Calculated properties

[PBEsol] ordered Zn0.5Cd0.5At2 (space group P2221) (remark: without LO-TO splitting): highest-frequency Γ mode without LO–TO splitting = 171 1/cm
[MACE-MPA-0 (machine-learned potential)] AuCNb2 (space group R-3m), +0.5% (10-10) biaxial strain (remark: without LO-TO splitting): highest-frequency Γ mode without LO–TO splitting = 453 1/cm
[PET-OMat-S+D3(BJ) (machine-learned potential)] In2Sb2S3Se3 (space group R3m) (remark: without LO-TO splitting): highest-frequency Γ mode without LO–TO splitting = 268 1/cm
[SevenNet-0 (machine-learned potential)] Ti3Ir2AuGa2Al (space group Amm2) (remark: without LO-TO splitting): highest-frequency Γ mode without LO–TO splitting = 304 1/cm
[MACE-MPA-0 (machine-learned potential)] MoNZr (space group P4/nmm), at 8 GPa (remark: without LO-TO splitting): highest-frequency Γ mode without LO–TO splitting = 576 1/cm
[PET-OMat-S (machine-learned potential)] ReVB2 (space group Amm2) (remark: without LO-TO splitting): highest-frequency Γ mode without LO–TO splitting = 715 1/cm
[r2SCAN] As4B2Ga3Sb (space group R3m) (remark: without LO-TO splitting): highest-frequency Γ mode without LO–TO splitting = 640 1/cm
[EAM (force field)] Al2AuZr2 (space group P4/mbm) (remark: without LO-TO splitting): highest-frequency Γ mode without LO–TO splitting = 314 1/cm
[PBEsol] Nb4GePN2 (space group P-6m2) (remark: without LO-TO splitting): highest-frequency Γ mode without LO–TO splitting = 529 1/cm
[r2SCAN] AlRh7 (space group Fm-3m) (remark: without LO-TO splitting): highest-frequency Γ mode without LO–TO splitting = 278 1/cm
[PBEsol] AlAu3 (space group Pm-3m) (remark: without LO-TO splitting): highest-frequency Γ mode without LO–TO splitting = 170 1/cm
[r2SCAN] Br6CaInNaSr (space group R3), in the unit cell of NaCaCdInBr6 (remark: without LO-TO splitting): highest-frequency Γ mode without LO–TO splitting = 213 1/cm
[r2SCAN] HfMn3Ti2V6 (space group Immm), -3.6% biaxial (001) strain at constant perpendicular cell length (remark: without LO-TO splitting): highest-frequency Γ mode without LO–TO splitting = 339 1/cm
[HSE06] In3Na (space group I4/mmm) (remark: without LO-TO splitting): highest-frequency Γ mode without LO–TO splitting = 168 1/cm
[r²SCAN+D3(BJ)] Cl2Ti (space group R3m) (remark: without LO-TO splitting): highest-frequency Γ mode without LO–TO splitting = 401 1/cm
[rVV10] hexagonal Ge2Bi2Te5 (space group P-3m1) (remark: without LO-TO splitting): highest-frequency Γ mode without LO–TO splitting = 145 1/cm
[rVV10] HfSn2S5Se (space group Cm), -4.5% uniaxial strain along [001] (remark: without LO-TO splitting): highest-frequency Γ mode without LO–TO splitting = 314 1/cm
[r2SCAN] Ba2O3Sc (space group Immm), +0.75% strain applied along the [001] axis (remark: without LO-TO splitting): highest-frequency Γ mode without LO–TO splitting = 448 1/cm
[r2SCAN] Cd4SeTe4Zn (space group I-4m2), -0.75% (001) biaxial strain (remark: without LO-TO splitting): highest-frequency Γ mode without LO–TO splitting = 185 1/cm
[PET-OMat-S+D3(BJ) (machine-learned potential)] SO2 (space group P212121), at 2 GPa (remark: without LO-TO splitting): highest-frequency Γ mode without LO–TO splitting = 1247 1/cm [observed: SO2 (Aea2) at ambient pressure: highest zone-centre phonon 1322 cm⁻¹ (infrared absorption)]
[r2SCAN] beta-cristobalite O2Si (space group I-42d) (remark: without LO-TO splitting): highest-frequency Γ mode without LO–TO splitting = 1138 1/cm [observed: O2Si (P42/mnm): highest zone-centre phonon 966.2 cm⁻¹ (Raman)]
[SevenNet-0 (machine-learned potential)] YSc2In3Se6 (space group C2/m) (remark: without LO-TO splitting): highest-frequency Γ mode without LO–TO splitting = 200 1/cm
[PBEsol] CuIn4Ni (space group P4/mmm), in the unit cell of NiAuIn4 (remark: without LO-TO splitting): highest-frequency Γ mode without LO–TO splitting = 168 1/cm
[WC] OTiZr3 (space group Pm-3m) (remark: without LO-TO splitting): highest-frequency Γ mode without LO–TO splitting = 523 1/cm